First-principles data

* CdCu2GeTeS3 (Cm, #8): HSE06 computed least direct gap 1.21 eV, computed band gap with spin-orbit coupling 1.16 eV, computed least direct gap with spin-orbit coupling 1.16 eV
* BiMgO3 (R3): GW (G0W0@r²SCAN) computed least direct gap 2.97 eV, quasiparticle weight at valence top 0.75, quasiparticle weight at conduction bottom 0.77, computed band gap with spin-orbit coupling 2.36 eV, computed least direct gap with spin-orbit coupling 2.97 eV
* WTiSr2O6 (P-1, #2): r²SCAN+U computed least direct gap 0.61 eV, computed band gap with spin-orbit coupling 0.30 eV
* RhTiF6 (P-1): HSE06 computed least direct gap 2.58 eV
* AgSO3F (P21): GW (G0W0@r²SCAN) computed least direct gap 5.94 eV, quasiparticle weight at valence top 0.81, quasiparticle weight at conduction bottom 0.86, computed band gap with spin-orbit coupling 5.70 eV, computed least direct gap with spin-orbit coupling 5.89 eV
* gallium tantalate (Pbcn, #60): HSE06 computed least direct gap 4.70 eV, computed band gap with spin-orbit coupling 4.65 eV, computed least direct gap with spin-orbit coupling 4.69 eV; vs measured: GaTaO4 (P2/c): band gap = 4.61 eV (powder, diffuse reflectance)
* RbPt2S3 (P-3m1): HSE06 computed least direct gap 2.32 eV, computed band gap with spin-orbit coupling 2.17 eV, computed least direct gap with spin-orbit coupling 2.17 eV
* BeCsI3 (C2/m, #12): r²SCAN+rVV10 computed least direct gap 4.59 eV, computed band gap with spin-orbit coupling 4.32 eV
* CsFe4HC13O13 (Cc): HSE06 computed least direct gap 2.68 eV, computed band gap with spin-orbit coupling 2.68 eV
* CsK2HoP2O8 (P-3m1, #164): r²SCAN (remark: 4f levels left out) computed least direct gap 5.94 eV
* Sc2SmNa3Te6 (C2/m, #12): HSE06 (remark: 4f levels left out) computed least direct gap 2.25 eV, computed band gap with spin-orbit coupling 1.22 eV, computed least direct gap with spin-orbit coupling 1.96 eV
* CH3NH3SnCl3 (Pm, #6): HSE06 computed least direct gap 2.78 eV, computed band gap with spin-orbit coupling 2.58 eV, computed least direct gap with spin-orbit coupling 2.61 eV
* KAl(CO3)(OH)2 (Cmcm): HSE06 computed least direct gap 7.22 eV, computed band gap with spin-orbit coupling 7.22 eV
* V3O8H (P21/m, #11): HSE06 computed least direct gap 3.56 eV, computed band gap with spin-orbit coupling 3.38 eV
* C7H6CuIN4 (C2): HSE06 computed least direct gap 2.97 eV, computed band gap with spin-orbit coupling 2.80 eV, computed least direct gap with spin-orbit coupling 2.90 eV
* AlFeTb3S7 (P63, #173): r²SCAN (remark: 4f levels left out) computed least direct gap 0.90 eV